DFT results

B3LYP gives Sn<sub>12</sub>Ge<sub>12</sub>O<sub>47</sub>S (Amm2, No. 38) a formation energy of -1.54 eV per atom. r2SCAN predicts that Ti3NiSi3 (C2/m) has a formation energy of -0.80 eV per atom. HSE06+D3 gives GaBa<sub>2</sub>As<sub>2</sub>F (Ibam, No. 72) a formation energy of -1.78 eV per atom. r2SCAN gives AlYSi (Cmcm, No. 63) a formation energy of -0.67 eV per atom. r2SCAN+rVV10 gives LuCoScSbI2 (R3m) a formation energy of -1.03 eV per atom. r2SCAN+U predicts that FeOF (Pnma, No. 62) has a formation energy of -2.10 eV per atom. r2SCAN+rVV10 gives Cs2HgBe11NiHf12Te12 (P1) a formation energy of -0.68 eV per atom. HSE06 predicts that ordered Cd<sub>0.5</sub>Zn<sub>0.5</sub>O (Pna2<sub>1</sub>, No. 33) has a formation energy of -1.27 eV per atom. r2SCAN predicts that Rb2SnO2 (P212121) has a formation energy of -1.52 eV per atom. r2SCAN+rVV10 gives Ga<sub>2</sub>ZnGeP<sub>4</sub> (I-4, No. 82) a formation energy of -0.39 eV per atom. r2SCAN+U gives V<sub>7</sub>O<sub>8</sub> (Cm, No. 8) a formation energy of -2.24 eV per atom. r2SCAN predicts that Ta<sub>3</sub>AsS<sub>3</sub> (P6<sub>3</sub>/m, No. 176) has a formation energy of -0.99 eV per atom. r2SCAN gives WLa<sub>6</sub>N<sub>8</sub> (Fm-3m, No. 225) a formation energy of -1.32 eV per atom. r2SCAN predicts that Pt<sub>2</sub>ThNd<sub>2</sub> (R-3, No. 148) has a formation energy of -1.02 eV per atom. r2SCAN gives InRbO<sub>2</sub> (Pbca, No. 61) a formation energy of -1.68 eV per atom. PBEsol predicts that HfN (P6<sub>3</sub>/mmc, No. 194) has a formation energy of -1.85 eV per atom. Experiment gives HfN (Fm-3m) a formation enthalpy of -374 kJ/mol (298 K).